DFT results

| formula | symmetry | system | method | remark | result | measured |
|---|---|---|---|---|---|---|
| ordered Ge0.75Si0.25O2 | R-3 | - | DFT-PBEsol | - | mean atomic volume 8.4 Å³ per atom | - |
| ordered Mg0.25Cd0.25Zn0.5O | Pm | - | DFT (LDA) | - | hole effective mass (harmonic mean over directions) 0.539 m_0 | - |
| InGaSe2 | - | sheet, on the lattice of InGaS2 | HSE03 | - | computed minimum vertical band gap 2.562 eV | - |
| CdSe | P3221 | - | DFT (LDA) | - | G_Hill 9.79 GPa; Hill-averaged Young's modulus 26.64 GPa; C11 49.50 GPa; C12 11.91 GPa; C13 23.14 GPa | CdSe (P63mc): shear modulus = 15.29 GPa (polycrystal, 295 K, from pulse-echo speeds of sound), Young's modulus = 50 GPa |
| Hf3Mo3C2N4 | P3m1 | - | optB86b-vdW | - | near-Fermi-level density of states (DOS, window half-width ≈ 0.4 eV) 0.423 states/eV per atom | - |
| Ti3NiSi4 | Pm | under biaxial strain of +2.25% in the (001) plane, other dimensions fixed | DFT-PBEsol | - | average nearest-neighbour interatomic distance 2.468 Å; smallest first-neighbour distance of nickel 2.308 Å; first-shell Ni bond distance (max.) 2.894 Å | - |
| AlSbFe2O6 | R3 | - | DFT-PBE | - | magnetic moment per atom 0.00 μ_B/atom | - |
| HgZn2Sn3P6 | P-4m2 | - | hybrid DFT (HSE06) | - | computed electronic band gap 0.76 eV | - |
| ZrAu2 | I4/mmm | - | SevenNet-l3i5 (machine-learned potential) | - | mean atomic volume 19.3 Å³ per atom | - |
| NbFe6Ge6 | P6/mmm | - | DFT-PBE | - | highest spin magnetic moment among all atomic sites 2.070 μ_B | ordered moment = 2.05 μB (for Fe, 2 K, powder neutron diffraction) |
| NbOSe | - | freestanding sheet | DFT-PBEsol | doubtful | E_vac − E_F 5.33 eV | - |
| CaPdBr6 | R-3 | - | GLLB-SC | doubtful | hole effective mass (harmonic mean over directions) 1.539 m_0 | - |
| RuPt | P-6m2 | - | rev-vdW-DF2 | - | mean atomic volume 14.7 Å³ per atom | - |
| Cu2ReBr6 | - | freestanding sheet | DFT (LDA) | - | magnetic moment per atom 0.33 μ_B/atom | - |
| MgAu2Al | P63/mmc | uniaxial [0001] strain of -1% | DFT-PBE | - | mean strain normal to the load axis 0.204 % | - |
| EuSnN2 | P3m1 | - | LAK | - | magnetic moment per atom 1.67 μ_B/atom | - |
| ordered MoVS3.5Se0.5 | Pm | - | optB88-vdW | - | near-Fermi-level density of states (DOS, window half-width ≈ 0.4 eV) 0.336 states/eV per atom; spin polarization near the Fermi level -16.13 %; highest spin magnetic moment among all atomic sites 0.565 μ_B | - |
| EuSiN2 | P3m1 | - | r²SCAN+rVV10 | doubtful: it includes the strain energy of another functional's geometry | E_f -0.87 eV/atom | - |
| BaRbFe4As4 | Cmmm | - | DFT (LDA) | - | magnetic moment per atom 0.00 μ_B/atom | - |
| rutile SnO2 | P42/mnm | +2% biaxial strain in the (001) plane | DFT-PBE | - | energy difference ΔE with respect to the unstrained lattice 7.349 meV/atom; average in-plane stress (σ_xx + σ_yy)/2 (tensile > 0) 4.805 GPa | - |
| TiWS2Se2 | P-6m2 | - | PBE+D3(BJ) | - | E_f -0.93 eV/atom | - |
| Pb4Sb2S5Te2 | R-3m | - | r²SCAN+rVV10 | - | computed minimum vertical band gap 0.431 eV | - |
| LaCuOSe | P4/nmm | (001) plane strained biaxially by -2% | DFT-PBE | without LO-TO splitting | highest phonon wavenumber at q = 0 (without LO–TO splitting) 445 1/cm | - |
| B3PAs2 | Imm2 | (100) plane strained biaxially by +1.6% | PBEsol+D3(BJ) | - | energy difference ΔE with respect to the unstrained lattice 7.609 meV/atom; average in-plane stress (σ_xx + σ_yy)/2 (tensile > 0) 6.014 GPa | - |
| Nd2V2O7 | Fd-3m | (001) plane strained biaxially by +3% | DFT-PBEsol | - | mean atomic volume 12.1 Å³ per atom | - |
| HfNbC2 | R-3m | - | rev-vdW-DF2 | - | near-Fermi-level density of states (DOS, window half-width ≈ 0.2 eV) 0.322 states/eV per atom; mean Fermi velocity ⟨v_F⟩ 6.297 10⁵ m/s | - |
| GaN | - | under biaxial strain of +3.6% in the (11-20) plane, other dimensions fixed | DFT-PBE | - | energy difference ΔE with respect to the unstrained lattice 39.14 meV/atom; average in-plane stress (σ_xx + σ_yy)/2 (tensile > 0) 13.36 GPa | - |
| SrSi6N8 | Imm2 | - | DFT (r2SCAN) | - | first-shell Si bond distance (max.) 1.762 Å | - |
| hexagonal Ni2In | P63/mmc | pressure: 6 GPa | PET-OMAD-S (machine-learned potential) | - | mean atomic volume 13.0 Å³ per atom | Ni2In (P63/mmc) at ambient pressure: volume = 13.56 Å³/atom (diffraction) |
| Ti2ZrN3 | I4/mmm | - | PET-OMat-S (machine-learned potential) | - | E_f -1.74 eV/atom | - |
| Pb2O3 | P21/c | - | PET-MAD-S 1.6 (machine-learned potential) | - | mean atomic volume 15.7 Å³ per atom | volume = 15.28 Å³/atom (diffraction) |
| VNbS4 | Cmmm | pressure: 8 GPa | rSCAN | - | near-Fermi-level density of states (DOS, window half-width ≈ 0.2 eV) 0.582 states/eV per atom | - |